- Hf<sub>3</sub>BN<sub>2</sub> in Immm, under biaxial strain of -0.75% in the (001) plane: DFT-LDA computed band-gap energy 0.00 eV
- NbWRhAl in P4mm: WC computed band-gap energy 0.00 eV
- In<sub>2</sub>Al<sub>3</sub>N<sub>5</sub> in R3m, pressurized to 20 GPa: r2SCAN meta-GGA computed band-gap energy 1.55 eV
- BaCaTe2 in R3m, on the lattice of BaSrTe2: r2SCAN meta-GGA computed band-gap energy 2.08 eV
- B20 RuGe in P2<sub>1</sub>3: HSE06 hybrid DFT computed band-gap energy 0.65 eV; vs expt.: band gap 0.15 eV (B20 cubic, ceramic, electrical resistivity)
- ZnSnBi<sub>2</sub> in I-42d, +1.5% uniaxial deformation along [001]: HSE06 hybrid DFT computed band-gap energy 0.00 eV
- SiGeCl<sub>4</sub> in Pmn2<sub>1</sub>: HISS computed band-gap energy 3.20 eV
- CsRbHBr in R3m: DD-PBE0+SOC computed band-gap energy 5.82 eV
- ZrTiZn in I4mm, in the ZrTiAg lattice: MS-B86bl computed band-gap energy 0.00 eV
- WOCl4 in I4: HSE12+SOC computed band-gap energy 3.22 eV
- BaO<sub>2</sub> in Fm-3m: HISS+SOC (remark: doubtful: the run may have ended in a false, metastable or unconverged electronic or spin state) computed band-gap energy 0.00 eV
- AuBO<sub>2</sub> in Cc, in the AgBO<sub>2</sub> lattice: GW (G0W0@r2SCAN) computed band-gap energy 2.01 eV
- La<sub>2</sub>PdCuGe<sub>2</sub> in P-6m2, +2.4% uniaxial deformation along [1-100]: HSE06 hybrid DFT computed band-gap energy 0.00 eV
- Rb<sub>2</sub>CaPbO<sub>4</sub> in P2/m: DD-RSH-CAM+SOC computed band-gap energy 3.60 eV
- LiCuHgSiS<sub>4</sub> in I-4: HSE06 hybrid DFT computed band-gap energy 2.17 eV
- SrBi2ZrO6 in R3, at 4 GPa: GW (G0W0@HSE06) computed band-gap energy 4.42 eV
- Cd<sub>3</sub>Zn<sub>4</sub>Se<sub>7</sub> in R3m, under biaxial strain of +2% in the (0001) plane: HSE06 hybrid DFT computed band-gap energy 1.71 eV
- alpha-cristobalite SiO<sub>2</sub>: r2SCAN meta-GGA computed band-gap energy 6.33 eV; vs expt.: SiO2 (phase not stated): band gap 9.0 eV (indirect)
- TaP in I41md, -3.6% uniaxial strain along [001]: r2SCAN meta-GGA computed band-gap energy 0.00 eV; vs expt.: unstrained TaP (I41md): band gap 0 eV (metallic, no gap)
- pyrite-type PtSb<sub>2</sub> in Pa-3, (001) biaxial strain, ε<sub>∥</sub> = -2.25%, ε<sub>⊥</sub> = 0: mBEEF computed band-gap energy 0.00 eV; vs expt.: unstrained PtSb2 (pyrite, Pa-3): band gap 0.1 eV (indirect, optical absorption)
- Sc<sub>2</sub>Te<sub>2</sub>S in C2/c: HISS+SOC computed band-gap energy 0.65 eV
- TaCrSiC<sub>3</sub> in P3m1: DFT (PBEsol) computed band-gap energy 0.00 eV
- Mg<sub>6</sub>IrCu<sub>2</sub> in P-3m1: HSE06 hybrid DFT computed band-gap energy 0.00 eV
- InSn2Te3 in C2/m: HISS+SOC computed band-gap energy 0.00 eV
- 3R-InSe, [1-100]–[11-20] shear strain: +1.12%: LDA (VWN) computed band-gap energy 0.25 eV; vs expt.: unstrained InSe (γ, R3m): band gap 1.29 eV
- ZrPd<sub>3</sub>Au<sub>2</sub> in Cmmm, under biaxial strain of -1% in the (001) plane: HSE06 hybrid DFT computed band-gap energy 0.00 eV
- CsRbCa<sub>2</sub>As<sub>2</sub> in P4mm: HISS+SOC computed band-gap energy 2.23 eV
- CoAu<sub>2</sub>CuSn<sub>2</sub> in Immm: PBEsol+DMFT (remark: not the ground state) computed band-gap energy 0.00 eV
- V<sub>2</sub>W<sub>3</sub>CN<sub>4</sub> in P3m1: r2SCAN+rVV10 computed band-gap energy 0.00 eV
- CSi<sub>3</sub> in P3m1: TASK computed band-gap energy 0.00 eV
- In<sub>2</sub>GaAlSb<sub>4</sub> in I-4: HISS+SOC computed band-gap energy 0.89 eV
- K<sub>2</sub>AcLaTe<sub>4</sub> in P2/m: AM05 computed band-gap energy 1.74 eV